In experiments on GaAs (F-43m), the band gap is 1.43 eV (zincblende). HSE06 gives GaAs (gallium arsenide) a calculated energy band gap of 0.94 eV.
AM05 predicts that Sn<sub>2</sub>Ge<sub>3</sub>SiN<sub>8</sub> [Pm] ((001)-plane biaxial strain: +2%) has a calculated smallest direct gap of 1.037 eV.
As measured, MoN (P63mc) has a volume of 10.01 Å³/atom (diffraction). SevenNet-0 (machine-learned potential) gives NiAs-type molybdenum mononitride [P6<sub>3</sub>/mmc] a cell volume per atom of 10.2 Å³/atom.
SevenNet-0 (machine-learned potential) gives Ni<sub>3</sub>PtGe<sub>2</sub>Si<sub>2</sub> [Pm] (-1% uniaxial deformation along [010]) a cell volume per atom of 13.7 Å³/atom.